compound  space group  case  method  remark  result  lab value
PdCo2NiGe2  P3m1  (11-20) surface plane, 8.0-Å-thick slab  DFT-PBEsol  -  magnetization M 0.30 μ_B/atom  -
Li2CdSiTeSe3  Cm  -  DFT-HSE06  -  formation energy -0.86 eV atom⁻¹  -
KMnSbCl6  P312  -  DFT-PBEsol  -  maximum atom-resolved spin moment 4.400 μB  -
HfRhAs  P-62m  -  r2SCAN+D3(BJ)-ATM  -  DOS within ~0.2 eV of EF 0.357 states/eV per atom  -
PtNi5Al6  P4/mmm  neutral aluminum vacancy defect (Vac_Al) (site 3 of 3), 48-atom supercell, referenced to the pure elements  SevenNet-l3i5 (machine-learned potential)  -  E_f 2.13 eV  -
tetragonal HfO2  -  vanadium incorporated on the hafnium sublattice, 25% V substitution  PBEsol+U  -  total spin magnetic moment of the cell 1 μB; maximum atom-resolved spin moment 0.777 μB  -
Ti3Si4C7  R3m  aluminum incorporated on the silicon sublattice (Al_Si) (site 4 of 4), 25% Al substitution  DFT-r2SCAN  doubtful  total spin magnetic moment of the cell 0.094 μB; maximum atom-resolved spin moment 0.055 μB  -
Cu4C4N4SeS3  R3m  -  TPSS  -  theoretical electronic band gap 2.32 eV  -
Y2Ir6Al3B  P-6m2  -  PET-OMat-S (machine-learned potential)  -  Γ-point frequency of the computational cell's topmost phonon branch 529.3 cm^-1  -
Ti6CuGa2  P-62m  neutral titanium vacancy defect (Vac_Ti) (12-fold site), 27 atoms/cell  DFT-PBEsol  -  DOS within ~0.4 eV of EF 1.227 states/eV per atom  -
delafossite CuGaO2  R-3m  rhenium incorporated on the gallium sublattice (Re_Ga), 7.69% Re substitution  DFT-HSE06  doubtful  theoretical maximum gap around the Fermi energy 0.728 eV  undoped CuGaO2 (R-3m): band gap 2.55 eV (powder, optical absorption)
BaRhIn2  Cmcm  (001) surface plane, 16.0-Å-thick slab  DFT-r2SCAN  -  average nearest-neighbor distance 2.812 Å; slab thickness between the outermost nuclei 14.92 Å; minimum nearest-neighbour distance 2.683 Å  -
WRh3  Pmmn  (100) surface, 10.8 Å film  DFT-r2SCAN  -  DOS within ~0.2 eV of EF 1.021 states/eV per atom  -
CrRuIrGa  F-43m  (110) surface plane, 8.4-Å-thick slab  DFT-PBEsol  not the ground state  surface energy per unit area 2.45 J/m^2  -
ZnAl2O4 spinel  Fd-3m  iridium incorporated on the zinc sublattice (Ir_Zn), 1 in every 8 substituted  DFT-HSE06  -  theoretical maximum gap around the Fermi energy 3.575 eV; theoretical electronic gap between occupied and empty levels 3.575 eV; total spin magnetic moment of the cell 3 μB; maximum atom-resolved spin moment 1.806 μB  -
Ca2Zn4Al3Sn  C222  -  MACE-MPA-0 (machine-learned potential)  -  bulk modulus K 53 GPa  -
hexagonal PdTe  -  (10-10) surface plane, 3.6-Å-thick slab  DFT-r2SCAN  -  average nearest-neighbor distance 2.709 Å; slab thickness between the outermost nuclei 1.901 Å; minimum nearest-neighbour distance 2.709 Å  -
Pd4Au3In2  C2/m  -  DFT-PBEsol  -  DOS within ~0.4 eV of EF 0.344 states/eV per atom; isotropic shear modulus μ (Hill approximation) 38.68 GPa; Hill Young's modulus EH 107.6 GPa; polycrystalline Poisson's ratio ν (Hill average) 0.391; longitudinal acoustic velocity (polycrystalline average) 3.932 km s⁻¹; S-wave velocity of the polycrystalline material 1.662 km s⁻¹  -
La5RuTe4  I4/m  (001) surface plane, 12.8-Å-thick slab  DFT-r2SCAN  -  surface energy per unit area 0.45 J/m^2  -
B2 ruthenium aluminide  -  substitutional bismuth impurity at the aluminum site, 1 in every 16 substituted  WC  -  DOS within ~0.4 eV of EF 0.727 states/eV per atom  -
LaZnPO  P4/nmm  (101) surface plane, 7.3-Å-thick slab  DFT-r2SCAN  -  ionisation energy 3.00 eV  -
Zr3Ga5  Cmcm  aluminum incorporated on the gallium sublattice (Al_Ga) (site 1 of 3), 1 in every 20 substituted  DFT-HSE06  -  DOS within ~0.4 eV of EF 0.296 states/eV per atom  -
ZrCuGaSe3  Cmcm  -  MS1  doubtful  me* 0.59 m0  -
CdInGaO4  Cm  -  DFT-r2SCAN  -  unit-cell parameter a 10.86 Å; unit-cell parameter b 6.161 Å; cell length c 6.396 Å  -
PdAgSn2  -  (11-20) film, about 10 Å thick, with Bi for the outermost Sn  DFT-r2SCAN  -  DOS within ~0.2 eV of EF 0.390 states/eV per atom  -
USn3  Pm-3m  (111) surface, 10.5 Å film  DFT-r2SCAN  not the ground state; doubtful  work function φ 3.99 eV  -
Zr4AlAs  P4/mcc  (101) surface plane, 6.3-Å-thick slab  DFT-HSE06  -  work function φ 3.49 eV  -
hexagonal Sb2Te  P-3m1  Nb substituting for Sb (site 3 of 3), 1 in 24  DFT-PBEsol  -  DOS within ~0.4 eV of EF 0.336 states/eV per atom  -
SnTiNb2S8  C2  nanosheet, 1-layer slab  DFT (LDA)  doubtful: it includes the strain energy of another functional's geometry  formation energy -1.04 eV atom⁻¹  -
LaMnAl11  P-1  -  r2SCAN+rVV10  -  DOS within ~0.4 eV of EF 0.443 states/eV per atom  -
alpha-MoO3  Pnma  Ag substituting for Mo, 25% Ag  BEEF-vdW  -  total spin magnetic moment of the cell 3.082 μB; maximum atom-resolved spin moment 0.888 μB  -
TlO3Cl  R3m  -  rVV10  doubtful  hole effective mass (harmonic mean over directions) 1.604 m0  -